Simulation summary

formula, space group, system, method, remark, result, measured
ordered Sn0.5Ge0.25Si0.25, P3m1, -, SevenNet-0 (machine-learned potential), -, Hill shear modulus 15.15 GPa; Young's modulus (Voigt–Reuss–Hill average) 41.07 GPa; elastic stiffness coefficient c11 64.67 GPa; elastic stiffness coefficient c12 34.04 GPa; elastic stiffness coefficient c13 37.62 GPa; elastic stiffness coefficient c33 81.98 GPa, -
SrTiO3, P4mm, -, GGA-PBE, -, atomic volume 12.4 Å³ per atom, SrTiO3 (Pm-3m): volume 11.91 Å³/atom (diffraction)
Sr3AlNbO7, I4mm, biaxially strained by +0.5% in the (001) plane, GGA-PBEsol, -, atomic volume 13.1 Å³ per atom, -
TaNb3As2Bi2, Pmm2, uniaxially strained by +1.5% along [001], DFT-LDA, -, E_strain 1.705 meV/atom; tension-positive uniaxial stress 1.833 GPa, -
K2CdCoP2, Cmce, -, GGA-PBE, -, ΔHf -0.20 eV/atom, -
InSe, P6_3/mmc, -, MS2, doubtful, mean carrier speed at the Fermi energy 6.303 10⁵ m/s, -
ReWS2Se2, P3m1, -, PBE+D3(BJ), -, density of states within about 0.2 eV of the Fermi energy 0.495 states/eV per atom, -
cristobalite-like GeSe2, I-42d, uniaxially strained by -0.8% along [100], r²SCAN, doubtful: it includes the strain energy of another functional's geometry, E_strain 0.953 meV/atom, -
Cd2HfSnO6, P4/m, -, MACE-MPA-0 (machine-learned potential), -, Hill shear modulus 74.68 GPa; Young's modulus (Voigt–Reuss–Hill average) 195.4 GPa; elastic stiffness coefficient c11 229.2 GPa; elastic stiffness coefficient c12 125.8 GPa; elastic stiffness coefficient c13 113.4 GPa; elastic stiffness coefficient c33 399.0 GPa, -
body-centered cubic Ni, -, pressurized to 4.5 GPa, GGA-PBEsol, -, atomic volume 10.2 Å³ per atom, Ni (Fm-3m) at ambient pressure: volume 10.94 Å³/atom (diffraction)
LaBiSc2O6, P3m1, -, GGA-PBEsol, -, electron band mass 0.60 m_e, -
LiMnAsO4, Pnma, -, HSE, not the ground state, largest local magnetic moment (spin contribution) 4.261 μ_B, -
Ge2ZrTiO6, Fm-3m, -, GW (G0W0@PBE), -, theoretical min. direct gap 1.823 eV, -
HfPtS4, P2/m, biaxially strained by -3.6% in the (100) plane, GW (G0W0@PBE), -, theoretical min. direct gap 1.461 eV, -
GeNiSi, F-43m, -, MACE-MPA-0 (machine-learned potential), without LO-TO splitting, highest phonon wavenumber at q = 0 (without LO–TO splitting) 252 cm⁻¹, -
MgZnCl4, P2/m, on the lattice of CdZnCl4, PBE+D3(BJ), -, lowest Γ-point phonon frequency excluding acoustic modes (imaginary reported as negative) 85.74 cm⁻¹; mean electronic dielectric constant ε∞ 3.108; long-wavelength index of refraction (isotropic average) 1.763, -
Sn2SSe, R-3m, -0.5% biaxial strain in the (11-20) plane, PET-OMat-S (machine-learned potential), -, E_strain 0.312 meV/atom; avg. in-plane stress (+ = tension) -0.401 GPa, -
ordered HgS0.5Te0.5, P3m1, "uniaxially strained by +2% along [0001], zero transverse strain", PW91, -, E_strain 2.604 meV/atom; tension-positive uniaxial stress 1.395 GPa, -
zinc-blende InAs, F-43m, biaxially strained by -3% in the (001) plane, GGA-PBEsol, -, mass density 5.748 g cm⁻³; mean nearest-neighbour distance 2.613 angstrom; shortest In nearest-neighbour distance 2.613 angstrom; longest In bond length in the first coordination shell 2.613 angstrom; relative change in the (001) interplanar spacing 3.295 %, "unstrained InAs (zincblende, F-43m): density 5.7 g/cm³ (298 K)"
ordered Ge0.75Si0.25O2, Cmmm, -, r²SCAN, -, cell length a 6.150 angstrom; b 6.170 angstrom; lattice constant c 5.656 angstrom; mass density 5.787 g cm⁻³; mean nearest-neighbour distance 1.828 angstrom; shortest Ge nearest-neighbour distance 1.868 angstrom, -
Hf3S5Se, P3m1, -, PET-OMAD-S+D3(BJ) (machine-learned potential), -, ΔHf -1.65 eV/atom, -
Ti6SeS5, P-6m2, -, PET-OMat-S (machine-learned potential), -, compression modulus 133 GPa, -
rock-salt BaO, Fm-3m, -, DFT-LDA, -, theoretical band gap 1.87 eV, band gap 4.0 eV (rocksalt)
Ru2Pt2GeSi3, Pm, -, r²SCAN, doubtful: it includes the strain energy of another functional's geometry, ΔHf -0.63 eV/atom, -
In6Ga6TeS2Se9, P31m, biaxially strained by +3.6% in the (0001) plane, HSE06@PBE, doubtful: the gap is so narrow that the bands may be crossed or inverted, theoretical band gap 0.09 eV, -
SnCdF4, R-3m, -, GGA-PBEsol, -, harmonic mean of the directional hole effective masses 3.123 m_e; Hill shear modulus 22.00 GPa; Young's modulus (Voigt–Reuss–Hill average) 61.28 GPa; elastic stiffness coefficient c11 116.1 GPa; elastic stiffness coefficient c12 83.50 GPa, -
ordered Sn0.125Si0.875C, P3m1, -, SevenNet-l3i5 (machine-learned potential), -, elastic stiffness coefficient c44 99.34 GPa; polycrystalline Poisson's ratio ν (Hill average) 0.259; empirical-model Hv 17.53 GPa; longitudinal wave velocity of the polycrystalline aggregate 9.676 km/s; vt (polycrystal) 5.517 km/s; Debye temperature from elastic constants 816.1 K, -
MgAl2SnO6, P-3m1, -, vdW-DF2, -, atomic volume 12.2 Å³ per atom, -
GdAgPb, P6_3/mmc, -, GGA-PBEsol, -, net spin moment 2.43 μ_B/atom, -
1T-SnS2, -, -, HSE, -, theoretical min. direct gap 2.399 eV, "smallest direct gap 2.88 eV (CdI2 type (C6), direct transition, optical absorption)"
Pt4GeSi3, Pm, -, DFT-LDA, -, density of states within about 0.2 eV of the Fermi energy 0.247 states/eV per atom, -
Ni2In-type Cu2In, -, -, PW91, -, density of states within about 0.2 eV of the Fermi energy 0.219 states/eV per atom, -